r²SCAN predicts that LiLaAsH (P-6m2) has an E$_{f}$ of -1.2 eV per atom. r2SCAN+D4 predicts that trigonal ordered Ga$_{0.5}$Al$_{0.5}$Se (P$\bar{3}$m1) has an average volume per atom of 25 Å^3/atom. Boltzmann equation in PET-MAD (on a structure that the potential relaxed and DFT didn't) predicts that trigonal Bi$_{2}$Ga$_{2}$Te$_{5}$ (P$\bar{3}$m1) (temperature: 300) has a mean free path above which phonons carry half of the heat at 300 K (Boltzmann transport, machine-learned potential) of 37.1 nm. PBEsol, at 300 K with vibrations predicts that Nb3B3C (Cmcm) has a vibrationally corrected PBEsol equilibrium volume at 300 K of 10.39 Å^3/atom. Measurements on it find a volume of 10.47 Å³/atom (diffraction). HSE06 predicts that rhombohedral cesium dibromoiodate(I) (R$\bar{3}$m) has a calculated direct gap E$_{g}$^dir of 3.12 eV. r2SCAN+rVV10, averaged at 300 K predicts that orthorhombic indium monochloride (Cmcm) has a ⟨m$_{h}$*⟩ of 0.36 m_e. r²SCAN predicts that orthorhombic Yb$_{2}$Tl (Pnma) has an average volume per atom of 29 Å^3/atom. Experimentally, it has a volume of 31.13 Å³/atom (diffraction). r²SCAN predicts that orthorhombic V$_{3}$CP (Cmcm) (species: O2) has a negative of the reaction energy for O$_{2}$ uptake of 7.99 eV per molecule and a first-step O$_{2}$ uptake by mass of 2.0 %. r2SCAN+rVV10 predicts that Cs2AgGaF6 (Fm-3m) has a highest Γ-point phonon frequency without LO–TO splitting of 523 cm^-1, a Raman shift of the most intense peak of 523 cm^-1, a differential Raman cross-section per unit volume of the most intense peak above 50 cm⁻¹ of 38.4 10⁻⁹ per cm and steradian, a total Raman dS/dΩ (non-LO modes with ω > 50 cm⁻¹) of 45.6 10⁻⁹ per cm and steradian and a strongest-peak-to-total Raman area ratio A$_{peak}$/A$_{total}$ of 84 %. Boltzmann equation in PET-MAD, on a structure that the potential relaxed and DFT didn't gives rhombohedral Mg$_{2}$TiGeO$_{6}$ (R3) (temperature: 300) an off-diagonal fraction κ$_{OD}$/κ$_{L}$ at 300 K (phonon Boltzmann transport, MLFF) of 5 %, a four-phonon scattering fraction for heat-carrying phonons at 300 K (BTE, MLIP) of 3 % and a mean free path above which phonons carry half of the heat at 300 K (Boltzmann transport, machine-learned potential) of 32.8 nm. HSE06 predicts that tetragonal Ta$_{4}$Ir$_{5}$Sb$_{5}$ (I$\bar{4}$) (NM calculation) has a calculated direct gap E$_{g}$^dir of 2.06 eV and a mass per unit volume of 13.07 g/cm³. r²SCAN gives hexagonal thallium bismuth disulfide (P6$_{3}$/mmc) a CBM effective mass of 0.22 m_e. PBE gives hexagonal Sc$_{5}$Si$_{3}$ (P6$_{3}$/mcm) a net magnetization of 0.0 μB per atom. HSE06 gives BaCd2P2 (P-3m1) a net magnetization of 0.0 μB per atom. r2SCAN+rVV10 gives tetragonal Cs$_{2}$TaO$_{3}$F (I4mm) an E$_{f}$ of -2.9 eV per atom. HSE06+D3 gives monoclinic HgSbS$_{2}$Br (C2/m) an E$_{f}$ of -0.4 eV per atom. Boltzmann equation in r2SCAN gives pyrite-type PtP2 (Pa-3) (temperature: 300, grain: 20) a mean κ$_{lat}$ at T = 300 K obtained by solving the phonon Boltzmann equation with r2SCAN force constants of 65.01 W m⁻¹ K⁻¹, a smallest eigenvalue of the κ$_{L}$ tensor at 300 K (r2SCAN-BTE) of 65.01 W m⁻¹ K⁻¹, a max/min LTC anisotropy at 300 K (DFT-r2SCAN + BTE) of 1.00, a ⟨Γ/ω⟩ (phonon BTE, r2SCAN, 300 K) of 0.1 %, a Wigner coherence term as a fraction of the total lattice thermal conductivity at 300 K (r2SCAN, Boltzmann transport) of 0.0 % and a r2SCAN κ$_{ph}$ at 300 K for a crystallite size of 20 nm of 7.7 W m⁻¹ K⁻¹. Experimentally, PtP2 (Pa-3) has a thermal conductivity of 0.26 W/(cm K) (polycrystal, 300 K, hot-pressed). r2SCAN, from the optical spectrum gives hexagonal MgIrB (P6$_{2}$22) a Drude plasma energy ħω_p of 1.93 eV. r²SCAN gives triclinic CaZn(SCN)$_{4}$ (P1) an average volume per atom of 23 Å^3/atom. r2SCAN+rVV10 gives tetragonal Ti$_{2}$Au$_{2}$Cd$_{9}$ (I4/mmm) an E$_{f}$ of -0.1 eV per atom. r²SCAN predicts that cubic ThPtBe (P2$_{1}$3) has a mass per unit volume of 12.15 g/cm³, a ΔE vs. competing phases of 149 meV per atom, a cohesive energy (E$_{coh}$) of 5.91 eV per atom and a total density of states (TDOS) at E$_{F}$ of 0.27 per eV per atom. r2SCAN with independent particles and HSE06's gap, where absorption reaches 1 per μm gives hexagonal LiBa$_{2}$Mg$_{2}$N$_{3}$ (P6$_{3}$/mmc) (gap: HSE06, wavelength: 589, thickness: 50) a photon energy at which the absorption coefficient reaches 1 μm⁻¹ of 2.01 eV. r²SCAN gives tetragonal magnesium sulphate (I4$_{1}$/amd) an average volume per atom of 10 Å^3/atom. Experimentally, MgSO4 (Pnma) has a volume of 11.35 Å³/atom (diffraction). r2SCAN+rVV10 predicts that orthorhombic K$_{3}$AgTe$_{2}$ (Ibam) has a mass per unit volume of 3.18 g/cm³ and a cohesive energy (E$_{coh}$) of 2.71 eV per atom. r2SCAN+U predicts that monoclinic iron sesquioxide (P2$_{1}$/c) has an average volume per atom of 10 Å^3/atom. In experiments on Fe2O3 (R-3c), the volume is 10.06 Å³/atom (diffraction). r²SCAN gives hexagonal SrCu$_{2}$ (P6/mmm) a 300 K resistivity of 8-nm-wide square nanowires calculated with the r²SCAN functional of 16.8 micro-ohm cm. HSE06 predicts that LaN (Cmcm) has a calculated direct gap E$_{g}$^dir of 1.48 eV. r²SCAN gives rhombohedral LuY(BO$_{3}$)$_{2}$ (R$\bar{3}$) a highest hole effective mass in any crystal direction of 2.62 m_e, a vertical energy spacing from the valence band edge to the next band below of 0.80 eV, a smallest vertical gap to the next band up among states near the conduction band edge of 0.51 eV, a smallest energy separation to the next band among states near the valence band maximum of 0.30 eV, an energy separation between the CBM and the opposite-spin conduction band edge of 0.00 eV and an abs(E$_{v}$↑ − E$_{v}$↓) of 0.00 eV. r²SCAN predicts that Na4UOS4 (I4/m) has a net magnetization of 0.0 μB per atom. r2SCAN+rVV10 predicts that Rb4HfBi2S (Pm) has a mass per unit volume of 4.88 g/cm³, a ΔE vs. competing phases of 135 meV per atom and a cohesive energy (E$_{coh}$) of 2.93 eV per atom. HSE06 gives monoclinic Li$_{5}$Sc$_{2}$TaO$_{8}$ (C2) a calculated E$_{g}$ of 5.2 eV. r2SCAN+D4 gives monoclinic bismuth oxide iodate (P2$_{1}$/c) an average volume per atom of 15 Å^3/atom. As measured, BiO(IO3) (Pca21) has a volume of 14.96 Å³/atom (296 K, diffraction).